Simulation summary

crystal & space group & system & expt. & theory & remark & result \\
\hline
NiSbAs & Pmn2$_1$ & (110)-oriented surface, 8.9 Å thick & - & LDA & - & specific surface energy 0.8 J m-2 \\
In$_2$SbAsS$_6$Se$_2$ & P1 & - & - & r²SCAN+D3(BJ) & - & calculated bandgap energy 2.1 eV \\
CaCu$_2$S$_2$ & P$\bar{3}$m1 & (11$\bar{2}$0)-oriented surface, 3.8 Å thick & - & EV93 & - & electron affinity (EA) 2.3 eV \\
Pb7S3SeTe3 & Cm & Au substituting for Pb (site 4 of 7), 1 in 21 & - & GGA-PBEsol & - & calculated widest band gap in the vicinity of the Fermi level 0.266 eV; calculated gap between the highest occupied and lowest unoccupied levels 0.000 eV \\
In$_6$BiSb$_2$Se$_3$ & C2/m & - & - & LDA & - & formation energy -0.3 eV/atom \\
ZnCdSn2Sb4 & I-4 & - & - & HSE06 & - & cell volume per atom 33 Å³ per atom \\
cinnabar HgTe & - & - & HgTe (F-43m): band gap = 0 eV (a semimetal, at an unstated temperature) & PBEsol+SOC & - & calculated widest band gap in the vicinity of the Fermi level 0.766 eV; calculated gap between the highest occupied and lowest unoccupied levels 0.766 eV \\
Sc$_3$PdAg$_3$O$_8$ & C2/m & neutral O monovacancy (VO) (next to 1 Ag, 1 Pd and 2 Sc), relative to the pure elements, supercell of 30 atoms & - & GGA-PBEsol & - & formation energy E$_f$ 2.2 eV \\
Ca2Ag4ZnGa3 & P-4m2 & - & - & GGA-PBEsol & - & DOS near E$_F$ (about ±0.4 eV) 0.460 states/eV per atom \\
ordered In$_{0.875}$Ga$_{0.125}$Sb & Pmm2 & neutral H interstitial (H$_{i}$), relative to the pure elements, supercell of 32 atoms & - & r²SCAN+D4 & doubtful & formation energy E$_f$ 1.2 eV \\
PtAg$_3$ & R$\bar{3}$m & (11$\bar{2}$0)-oriented surface, 8.4 Å thick & - & MACE-MPA-0 (machine-learned potential) & - & specific surface energy 1.1 J m-2 \\
Ta$_2$WMn & Fm$\bar{3}$m & (110)-oriented surface, 6.6 Å thick & - & PBEsol+DMFT & - & calculated bandgap energy 0.0 eV \\
post-perovskite MgGeO$_3$ & - & Si replacing Mg (SiMg), substituted fraction x = 1/6 & undoped MgGeO3 (Pbca): optical gap = 5.68 eV (polycrystal, 295 K, diffuse reflectance) & LMBJ & - & calculated widest band gap in the vicinity of the Fermi level 2.845 eV; calculated gap between the highest occupied and lowest unoccupied levels 1.800 eV \\
SiO$_2$ & R$\bar{3}$ & Ge replacing Si (GeSi), substituted fraction x = 1/12 & - & HSE06 & - & mean dopant–neighbour distance over the 4 closest atoms 1.723 Å \\
MgCoB & P4/nmm & - & - & GGA-PBEsol & - & lowest ω$_{opt}$(Γ) (< 0 if imaginary) 203.8 1/cm \\
Nb$_3$Ru & Fm$\bar{3}$m & - & - & GGA-PBEsol & - & DOS near E$_F$ (about ±0.4 eV) 0.601 states/eV per atom \\
ZrPd$_5$Ag$_2$ & I4/mmm & (100)-oriented surface, 10.1 Å thick & - & GGA-PBEsol & - & DOS near E$_F$ (about ±0.2 eV) 0.322 states/eV per atom \\
IrRhAl4 & - & (010) film, about 7 Å thick (on the ordered crystal's own axes), with Ni for the outermost Al & - & r²SCAN & - & DOS near E$_F$ (about ±0.2 eV) 0.664 states/eV per atom; spin polarisation of the electronic states near the Fermi level -44.03 %; maximum atom-resolved spin moment 0.660 μB \\
TaMoSe$_4$ & Pm & 2D sheet, N = 3 layers & - & LDA & - & calculated bandgap energy 0.0 eV \\
Ta2W & - & (001) film, about 10 Å thick & - & HSE06 & - & DOS near E$_F$ (about ±0.2 eV) 0.381 states/eV per atom \\
CrWMn$_2$Rh$_{12}$ & I4/mmm & - & - & r²SCAN & - & theoretical density 11.86 g cm⁻³; average distance from each atom to its closest neighbor 2.676 Å; cell length a 7.627 Å; c lattice constant 7.610 Å; average distance from Cr to its 12 nearest neighbors 2.683 Å; average distance from W to its 12 nearest neighbors 2.685 Å \\
Pb$_3$O$_4$ & Pbam & Cu replacing Pb (CuPb) (site 2 of 2), substituted fraction x = 1/12 & - & LDA & doubtful: it includes the strain energy of another functional's geometry & ΔE$_{sub}$ 1.9 eV \\
La3Pd2Ge4 & C2/m & - & - & r²SCAN & - & cell volume per atom 23 Å³ per atom \\
CoTi$_2$Si$_2$ & P4/mbm & (100)-oriented surface, 8.8 Å thick & - & HSE06 & - & calculated bandgap energy 0.0 eV \\